Computed values

| formula | space group | case | method | remark | result | measured |
|---|---|---|---|---|---|---|
| Ba$_2$OsInO$_6$ | Fm$\bar{3}$m | - | MACE-MPA-0 (machine-learned potential) | not the ground state | formation enthalpy -2.06 eV per atom | - |
| Sc2AlN3 | I4/mmm | -1.2% biaxial strain in the (110) plane | LDA | - | energy relative to the unstrained structure 5.086 meV per atom; average of the two in-plane principal stresses (tension taken as positive) -6.601 GPa | - |
| NiCo$_5$Pd$_2$ | P3m1 | +3% biaxial strain in the (0001) plane | r2SCAN | - | theoretical electronic band gap 0.00 eV | - |
| ZnGeN$_2$ | R3m | -1.6% biaxial strain in the (0001) plane | PBEsol0 | - | theoretical electronic band gap 1.33 eV | unstrained ZnGeN2 (beta-NaFeO2-type orthorhombic, Pna21): band gap 3.4 eV (powder, UV-vis diffuse reflectance) |
| HfZrGeSiO8 | I-4 | +0.75% uniaxial strain along [100] | PBE | - | energy relative to the unstrained structure 0.465 meV per atom; uniaxial stress (tension positive) 2.137 GPa | - |
| ZnMnTe$_2$ | P$\bar{3}$m1 | - | PBEsol | not the ground state | density 6.840 g/cm^3; average nearest-neighbor distance 2.828 Å; a 4.030 Å; cell length c 6.480 Å; mean Zn-site bond distance (CN = 8) 2.947 Å | - |
| CdZnTe$_2$ | P3m1 | - | PBEsol | - | compression modulus 44 GPa | - |
| Nb$_2$MoN$_3$ | P$\bar{6}$m2 | - | PBEsol | - | cell volume per atom 10.4 Å^3/atom | - |
| Nd$_3$Ni$_2$Ga$_9$ | Immm | - | PBE | - | a 4.259 Å; cell length b 9.970 Å; cell length c 12.38 Å | - |
| SnCuO$_2$ | P4mm | at 4 GPa | PBE+D3(BJ) | - | density of states within about 0.2 eV of the Fermi energy 0.512 states/eV per atom; average Fermi velocity 3.204 10⁵ m/s | - |
| LiSbSe$_2$ | R$\bar{3}$m | - | PBEsol | - | effective mass of electrons 0.17 m_0 | - |
| Se$_5$S | C2 | - | PBE+D3(BJ) | - | a 12.17 Å; cell length b 4.138 Å; cell length c 6.978 Å; density 4.895 g/cm^3; average nearest-neighbor distance 2.356 Å; cell angle beta (conventional cell) 124.5 deg | - |